Formula & Symmetry & System & Theory & Remark & Result & observed \\
\hline
InN2Y & R-3m & - & PET-OMAD-S+D3(BJ) (machine-learned potential) & - & V/N 13.0 A^3/atom & - \\
ordered In0.375Al0.625N & Pm & - & GGA-PBEsol & - & ρ 5.027 g/cm^3; mean nearest-neighbour (NN) spacing 1.937 Å; unit cell dimension a 5.677 Å; unit-cell parameter b 3.255 Å; cell parameter along the c axis 10.57 Å; ∠(a, c) of the conventional cell 90.03 degrees & - \\
EuSe & Fm-3m & same cell size and shape as EuS & GGA-PBEsol & - & mean nearest-neighbour (NN) spacing 2.857 Å; avg. NN distance at the Se site (6 neighbors) 2.857 Å & - \\
CGe7 & C2/m & - & PET-OMAD-S (machine-learned potential) & - & V/N 19.7 A^3/atom & - \\
ordered Ba0.5Sr0.5TiO3 & Fm-3m & ε_biax = +1% in the (001) plane & GGA-PBEsol & - & total energy per atom referenced to zero strain 2.505 meV/atom; average in-plane stress (σxx + σyy)/2 (tensile > 0) 3.515 GPa & - \\
Mn2O5Si & Cmc21 & - & PBE+U & - & maximum site-projected spin moment 4.010 Bohr magnetons & - \\
ordered Mg0.75Zn0.25O & R-3m & - & GGA-PBE & - & lowest zone-centre optic mode frequency (negative when imaginary) 113.8 cm^-1 & - \\
wilkmanite (Ni3Se4) & - & ε_biax = +4.5% in the (010) plane & LDA & - & near-Fermi-level density of states (DOS, window half-width ≈ 0.2 eV) 0.656 states/eV per atom & - \\
SrHf2W2S6 & P4/mmm & - & PET-OMAD-S (machine-learned potential) & without LO-TO splitting & ω_max(Γ) 397 cm^-1 & - \\
C3Hf4N5Zr4 & Cm & - & GGA-PBEsol & - & unit cell dimension a 10.73 Å; unit-cell parameter b 3.231 Å; cell parameter along the c axis 11.20 Å; ρ 10.30 g/cm^3; mean nearest-neighbour (NN) spacing 2.267 Å; ∠(a, c) of the conventional cell 100.1 degrees & - \\
HfNbTi2Si4 & Pmmm & - & MACE-MPA-0 (machine-learned potential) & - & ΔEf -0.46 eV atom⁻¹ & - \\
GeSe2 & P-3m1 & - & PBE+D3(BJ) & - & near-Fermi-level density of states (DOS, window half-width ≈ 0.2 eV) 0.282 states/eV per atom; average Fermi velocity 3.306 10⁵ m/s; Voigt–Reuss–Hill shear modulus 18.08 GPa; polycrystalline Young's modulus (Hill) 46.68 GPa; elastic stiffness constant C11 108.8 GPa; elastic stiffness constant C12 40.48 GPa & GeSe2 (amorphous): shear modulus 10 GPa, Young's modulus 27.5 GPa \\
Be2SbI & P3m1 & - & LDA & - & calculated energy band gap 0.64 eV & - \\
CO2 & Ima2 & ε_biax = +2% in the (010) plane & PBE+D3(BJ) & - & calculated Eg^dir 6.609 eV & - \\
rhombohedral MoS2 & - & +2.25% [0001]/[11-20] shear strain & GFN1-xTB (tight binding) & doubtful: it relaxed to a cell whose proportions differ from the given one's by over 8%; without LO-TO splitting & ω_max(Γ) 403 cm^-1 & unstrained MoS2 (P63/mmc): highest zone-centre phonon 470 cm⁻¹ (300 K, infrared reflectivity) \\
MgZn2HgSe4 & Pmm2 & - & r²SCAN & - & lowest zone-centre optic mode frequency (negative when imaginary) 28.20 cm^-1 & - \\